| crystal | symmetry | system | theory | remark | result | measured |
|---|---|---|---|---|---|---|
| Ga3AlO6 | R3 | - | revPBE | - | calculated E$_{gap}$ 3.44 eV | Al0.5Ga1.5O3 (alloy, monoclinic beta, C2/m): band gap = 5.15 eV (film, XPS energy loss onset) |
| La$_{2}$RuVO$_{6}$ | P4/mmm | - | rSCAN | doubtful | electronic DOS in a window of about ±0.2 eV centered on the Fermi energy 0.356 states/eV per atom; spin polarization near the Fermi level 91.73 %; largest local spin magnetic moment μ$_{spin}$ 1.485 μB | - |
| Pb$_{6}$C$_{5}$Ge | R3 | - | PET-MAD-S 1.6 (machine-learned potential) | - | compression modulus 70 GPa | - |
| LuNi2B2C | I4/mmm | +1.5% uniaxial strain along [110] | PBEsol | - | electronic DOS in a window of about ±0.2 eV centered on the Fermi energy 0.482 states/eV per atom; energy relative to the unstrained structure 2.094 meV atom⁻¹; longitudinal stress in uniaxial tension (+) or compression (−) 4.297 GPa | - |
| PbSi$_{3}$O$_{8}$ | Immm | - | SevenNet-0 (machine-learned potential) | - | formation energy per atom -1.98 eV per atom | - |
| HgZnS$_{2}$ | P6$_{3}$mc | - | r2SCAN+D3(BJ) | - | calculated E$_{gap}$ 0.90 eV | - |
| defect chalcopyrite ZnGa$_{2}$S$_{4}$ | - | biaxial ε$_{∥}$ = +1%, (001) plane | PBEsol | - | calculated E$_{gap}$ 2.23 eV | - |
| AlGaSb2 | P-4m2 | - | HSE06@PBE | - | calculated E$_{gap}$ 0.88 eV | - |
| NdMn$_{2}$Si$_{2}$ | I4/mmm | under uniaxial strain of +2% in the [001] direction | r²SCAN | - | magnetic moment per atom 1.50 μB per atom | unstrained NdMn2Si2 (ThCr2Si2 type, I4/mmm): saturation moment per atom = 1.03 μB (powder, 4.2 K, at 20 kOe, Faraday method) |
| ScInAl$_{2}$O$_{6}$ | P$\bar{3}$m1 | external pressure of 9 GPa | TPSS | - | average electron effective mass 0.44 m₀ | - |
| Nb$_{3}$Mo$_{3}$CN$_{5}$ | P3m1 | - | MACE-MPA-0 (machine-learned potential) | doubtful: it relaxed to a cell whose proportions differ from the given one's by over 8% | volume per atom 10.8 Å³ per atom | - |
| BAs | - | 2D form | revPBE+D3(BJ) | - | in-plane ⟨Y$_{2D}$⟩ 118.7 N/m | - |